Calculated properties

Calculations on CsRb3Se2 (P-4m2) with vdW-DF yield an average volume per atom of 47.9 Å3/atom. Calculations on Na₂SrSiO₄ (I4̄2m) with PBEsol yield an average volume per atom of 13.0 Å3/atom. Calculations on Rb₂KTcO₄ (I4̄) with r2SCAN-L yield an average volume per atom of 19.9 Å3/atom. With SG4, we obtain for BaPbSe2 (P63/mmc) an average volume per atom of 31.4 Å3/atom. Calculations on BaCa3Ir2Ag2N2 (Fmmm) with r2SCAN yield an average volume per atom of 20.9 Å3/atom. With r2SCAN, we obtain for half-Heusler MgPtSb (F-43m) (-1% biaxial strain in the (110) plane) an average volume per atom of 20.5 Å3/atom. With GAM, we obtain for Si₃Ge₇ (R3m) (+1% (0001) biaxial strain) an average volume per atom of 23.6 Å3/atom. Calculations on CaPtF (R3̄m) with r2SCAN yield an average volume per atom of 18.8 Å3/atom. Calculations on In₃AlSb₄ (R3m) with HISS yield an average volume per atom of 33.0 Å3/atom. Calculations on Pt₃Cu (Cmmm) with PET-OMat-S (machine-learned potential) yield an average volume per atom of 14.7 Å3/atom. Calculations on 1T-HfSe2 (P-3m1) (-1.2% biaxial strain in the (0001) plane) with rVV10 yield an average volume per atom of 25.3 Å3/atom. With HSE06, we obtain for Cd₂Mg₃S₃Se₂ (R3m) an average volume per atom of 25.2 Å3/atom. Calculations on Ta₃Pb (P4/mmm) with PET-OMAD-S (machine-learned potential) yield an average volume per atom of 19.1 Å3/atom. Calculations on MgZn₂SeTe₂ (Imm2) with PBEsol yield an average volume per atom of 27.5 Å3/atom. Calculations on low cristobalite (SiO₂) (uniaxial strain ∥ [001]: +1%) with BKS (force field) yield an average volume per atom of 13.3 Å3/atom. In experiments on unstrained SiO2 (P41212), the volume is 14.11 Å³/atom (10 K, diffraction). With PBEsol, we obtain for CsBeCl₃ (C2/m) an average volume per atom of 28.1 Å3/atom. Calculations on Ge₂SiC (Pmm2) (+1.5% (001) biaxial strain) with r2SCAN (remark: doubtful: the k-mesh, or the interpolation on it, may be too coarse) yield an average volume per atom of 16.2 Å3/atom. Calculations on In₂AlBAs₄ (Amm2) with MACE-MPA-0+D3(BJ) (machine-learned potential) yield an average volume per atom of 23.2 Å3/atom. Calculations on SrAg₂PbS₄ (I4̄2m) (uniaxial strain ∥ [100]: +0.75%) with PBEsol yield an average volume per atom of 22.8 Å3/atom. With MS-PBEl, we obtain for VW (Cmmm) an average volume per atom of 14.6 Å3/atom. With SevenNet-l3i5 (machine-learned potential), we obtain for IrGaO₄ (I4₁md) an average volume per atom of 10.7 Å3/atom. Calculations on CdHg₄Zn₃Te₈ (P3m1) with r2SCAN+D4 yield an average volume per atom of 32.4 Å3/atom. With r2SCAN+rVV10, we obtain for CdHgZn₂S₄ (R3m) an average volume per atom of 22.2 Å3/atom. Calculations on LiCd2GaTe4 (I-42m) with PET-OMat-S+D3(BJ) (machine-learned potential) yield an average volume per atom of 31.8 Å3/atom.